Computed values

Compound & Symmetry & Functional & Remark & Bulk modulus [GPa] & lab value \\
\hline
ZnInGaTe4 & C2 & PET-OMat-S (machine-learned potential) & - & 27 & - \\
tetragonal Co9FeMn2 & No. 123 & MEAM (force field) & - & 197 & - \\
rhombohedral AlGaO6Sc2 & No. 146 & DFT-PBEsol & - & 189 & - \\
rock-salt barium telluride & No. 225 & DFT-r2SCAN & - & 30 & bulk modulus 35.8 GPa \\
orthorhombic GePd2Si & No. 26 & PET-OMat-S (machine-learned potential) & - & 133 & - \\
trigonal MgNSbSi & No. 156 & SevenNet-0+D3(BJ) (machine-learned potential) & doubtful: it relaxed to a cell whose proportions differ from the given one's by over 8% & 69 & - \\
In2GaAlS6 & Cm & MACE-MPA-0 (machine-learned potential) & - & 57 & - \\
tetragonal Cd4O4PY & No. 123 & DFT-PBE & - & 87 & - \\
CdO & Fm-3m & PET-OMat-S (machine-learned potential) & - & 122 & bulk modulus 150 GPa (powder, high-pressure X-ray diffraction) \\
rhombohedral Co2Fe2Pd & No. 160 & EAM (force field) & - & 149 & - \\
orthorhombic Ge4TaW & No. 65 & PET-OMAD-S (machine-learned potential) & - & 168 & - \\
PtCoSi & F-43m & DFT-PBE & - & 201 & - \\